DFT results

## zinc blende HfC in F-43m
DFT-PBE results
Poisson's ratio (Hill average): 0.409
measured: HfC (cubic, Fm-3m): Poisson's ratio 0.18

## C7Sn in Cm
DFT-PBE results
density of states within about 0.2 eV of the Fermi level: 0.216 states/eV per atom

## KLaHf2O6 in Pmm2
SevenNet-l3i5 (machine-learned potential) results
shear modulus (Hill average): 75.93 GPa
Young's modulus (Hill average): 194.2 GPa
Poisson's ratio (Hill average): 0.278
longitudinal speed of sound in a polycrystal: 5.777 km/s
transverse speed of sound in a polycrystal: 3.202 km/s
elastic Debye temperature: 439.1 K

## V3MoO6 in R3, +0.8% biaxial strain in the (0001) plane
DFT-PBEsol results
density of states within about 0.2 eV of the Fermi level: 0.354 states/eV per atom
spin polarisation near the Fermi level: 48.28 %
largest spin moment on one atom: 1.231 μB
energy relative to the unstrained cell: 1.015 meV/atom
mean in-plane stress, positive in tension: 2.206 GPa

## SnGe2SiO8 in Pm, -4.5% uniaxial strain along [010]
rSCAN results
mean electron mass: 0.31 m_e

## Pb2PdHgO4 in P4/mmm
DFT (LDA) results
remark: doubtful: it relaxed to a cell whose proportions differ from the given one's by over 8%
volume: 16.4 Å³/atom

## ordered Hf0.5Zr0.5Se2 in I-4m2, +1.5% uniaxial strain along [001]
HSEsol results
remark: doubtful: the step to a band edge, which was taken from another method's bands, may not hold here
calculated band gap: 0.44 eV

## WMoS3Te in P3m1, +3% biaxial strain in the (0001) plane, other dimensions held
PBE+D3(BJ) results
mean distance to the nearest neighbour: 2.483 Å
shortest distance from W to its first shell of neighbours: 2.448 Å
longest distance from W to its first shell of neighbours: 2.450 Å

## ZrSi2 in Fddd
DFT-PBE results
density of states within about 0.2 eV of the Fermi level: 0.335 states/eV per atom

## rock salt InAs in Fm-3m, +1.6% biaxial strain in the (111) plane
DFT-r2SCAN results
lowest optical phonon at the zone centre (negative if imaginary): 103.8 cm⁻¹

## ordered Ge1.5Si1.5N4 in P-6, at 10 GPa
PET-OMat-S (machine-learned potential) results
volume: 11.1 Å³/atom

## TaSe2 in P63/mmc, +1.5% biaxial strain in the (0001) plane
PBE+D3(BJ) results
volume: 22.0 Å³/atom
measured: unstrained TaSe2 (P63/mmc): volume 21.58 Å³/atom (diffraction)

## CsLuC2O6 in C2/c, at 20 GPa
DFT-PBEsol results
remark: doubtful
hole mass (harmonic mean over directions): 3.251 m_e

## PtCu2Al in R-3m
DFT-PBEsol results
volume: 13.3 Å³/atom

## zinc-blende ZnS in F-43m
DFT-PBE results
static permittivity: 9.4
measured: static permittivity 8.3 (sphalerite, at 10^12 Hz)

## MgZnPt6O8 in Pm-3
MACE-MPA-0 (machine-learned potential) results
bulk modulus: 194 GPa